{"compound": "Tl₂MgO₄", "space_group": "P4₁22, #91", "method": "DFT-r2SCAN", "cell volume per atom [Å³ per atom]": 13.7}
{"compound": "YMgTa₂N₄", "space_group": "Pnnm, #58", "method": "DFT-r2SCAN", "crystal density [g/cm3]": 9.80, "E_compound − E_competing phases [meV per atom]": 69, "atomization energy per atom [eV atom⁻¹]": 6.59, "Fermi-level density of states [per eV per atom]": 0.27}
{"compound": "tetragonal BiOBr", "space_group": "P4/nmm", "method": "DFT-HSE06", "theoretical E_gap [eV]": 3.04, "expt.": "band gap 2.87 eV"}
{"compound": "SrTl2", "space_group": "P63/mmc", "method": "DFT-r2SCAN", "cell volume per atom [Å³ per atom]": 31.5, "expt.": "volume 30.53 Å³/atom (diffraction)"}
{"compound": "SrHg(CO₃)₂", "space_group": "P2₁/c, #14", "method": "DFT-r2SCAN", "crystal density [g/cm3]": 4.79, "atomization energy per atom [eV atom⁻¹]": 5.20}
{"compound": "quartz-type BPO4", "space_group": "P3121", "method": "PBE0", "bandgap calculated with the PBE0 hybrid functional [eV]": 10.12}
{"compound": "CaMn₂C₂", "space_group": "I4/mmm, #139", "method": "DFT-r2SCAN", "crystal density [g/cm3]": 4.64, "E_compound − E_competing phases [meV per atom]": 90, "atomization energy per atom [eV atom⁻¹]": 4.84, "Fermi-level density of states [per eV per atom]": 0.26}
{"compound": "PaSbAs", "space_group": "P4/nmm, #129", "method": "DFT-r2SCAN", "E_f [eV atom⁻¹]": -0.77}
{"compound": "VRhPd₂", "space_group": "Cmcm, #63", "method": "DFT-r2SCAN", "net spin moment [μB per atom]": 0.06}
{"compound": "TlFeO3", "space_group": "Pnma", "method": "r²SCAN+U", "crystal density [g/cm3]": 8.94, "E_compound − E_competing phases [meV per atom]": 30}
{"compound": "CsScHfO₄", "space_group": "I-4, #82", "method": "DFT-r2SCAN", "cell volume per atom [Å³ per atom]": 23.8}
{"compound": "Gd₂NHCl₂", "space_group": "P-4m2, #115", "method": "DFT-PBE", "theoretical smallest direct gap [eV]": 1.72}
{"compound": "RbFeIO₆", "space_group": "P312, #149", "method": "a learned potential, which relaxed it where DFT didn't", "MLIP-optimized volume [Å³ per atom]": 15.10, "energy of formation from structural optimisation using only a machine-learning force field [eV atom⁻¹]": -1.008, "MLIP E_hull (MLIP-relaxed structure) [meV per atom]": 80}
{"compound": "cubic double perovskite Ba₂YBiO₆", "method": "DFT-PBE", "crystal density [g/cm3]": 6.80, "E_compound − E_competing phases [meV per atom]": 11, "atomization energy per atom [eV atom⁻¹]": 5.33}
{"compound": "Li5CuS3", "space_group": "P3m1", "method": "PBEsol, Reuss's bound at 300 K", "PBEsol-calculated K_Reuss at 300 K [GPa]": 46}
{"compound": "Zr₄GeSb₂", "space_group": "I4/mcm, #140", "method": "DFT-PBE", "net spin moment [μB per atom]": 0.00}
{"compound": "Rb₂HfO₃", "space_group": "Cmcm, #63", "method": "DFT-r2SCAN", "crystal density [g/cm3]": 5.69, "atomization energy per atom [eV atom⁻¹]": 5.43}
{"compound": "Ba₂MnO₃", "space_group": "C2/c, #15", "method": "r²SCAN+U", "site magnetic moment (max.) [μB]": 3.85, "magnetization [T]": 0.00, "lowest energy among non-FM spin configurations, referenced to FM [meV per magnetic atom]": -91}
{"compound": "cubic dicalcium silicide", "system": "compare: elements", "method": "BEEF-vdW", "energy of formation ΔE_f at the BEEF-vdW level [eV atom⁻¹]": -0.443, "BEEF-vdW ensemble standard deviation of the formation energy [eV atom⁻¹]": 0.134, "expt.": "Ca2Si (Pnma): formation enthalpy -168 kJ/mol (powder, 298 K, Knudsen effusion mass spectrometry and microbalance)"}
{"compound": "LiSnF3", "space_group": "Cmc21", "method": "HSE06+D3", "theoretical smallest direct gap [eV]": 4.95, "crystal density [g/cm3]": 4.61, "E_compound − E_competing phases [meV per atom]": 33}
{"compound": "cotunnite-type calcium hydride", "method": "r²SCANh", "theoretical smallest direct gap [eV]": 4.91, "crystal density [g/cm3]": 1.98, "E_compound − E_competing phases [meV per atom]": -360, "expt.": "density 1.9 g/cm³ (distorted PbCl2 type)"}
{"compound": "GaPSO7", "space_group": "R3", "method": "r²SCAN0", "E_f [eV atom⁻¹]": -1.92}
{"compound": "Ba₄PdH₂F₆", "space_group": "I4/mmm, #139", "method": "r²SCAN+rVV10", "crystal density [g/cm3]": 5.23, "E_compound − E_competing phases [meV per atom]": 19, "atomization energy per atom [eV atom⁻¹]": 4.89}
{"compound": "Rb₂SnGeF₆", "space_group": "Pm, #6", "method": "rev-vdW-DF2", "E_f [eV atom⁻¹]": -2.58}
{"compound": "CaV₂O₅", "space_group": "Pmmn, #59", "method": "DFT-r2SCAN", "theoretical E_gap [eV]": 1.15}
{"compound": "NaBeP", "space_group": "P63/mmc", "method": "DFT-HSE06", "theoretical E_gap [eV]": 2.16}
{"compound": "CsNaAs₂O₆", "space_group": "P1, #1", "method": "DD-r²SCANH with spin-orbit coupling", "minimum direct energy gap less the fundamental gap with the dielectric-dependent hybrid DD-r²SCANH [eV]": 0.15}
{"compound": "Ba₄MgO₅", "space_group": "I4/m, #87", "method": "r²SCAN+U", "cell volume per atom [Å³ per atom]": 18.8}
{"compound": "AgFe₃Se₅", "space_group": "C222₁, #20", "method": "DFT-r2SCAN", "crystal density [g/cm3]": 5.09, "atomization energy per atom [eV atom⁻¹]": 3.59}
{"compound": "CsLi₄Cl₅", "space_group": "Cmmm, #65", "method": "DFT-PBE", "net spin moment [μB per atom]": 0.00}
{"compound": "BaPtO3", "space_group": "Pm-3m", "method": "vdW-DF3-opt2", "cell volume per atom [Å³ per atom]": 13.6}
{"compound": "UNCl (uranium nitride chloride)", "space_group": "R-3m, #166", "method": "r²SCAN+rVV10", "Fermi-level density of states [per eV per atom]": 0.77}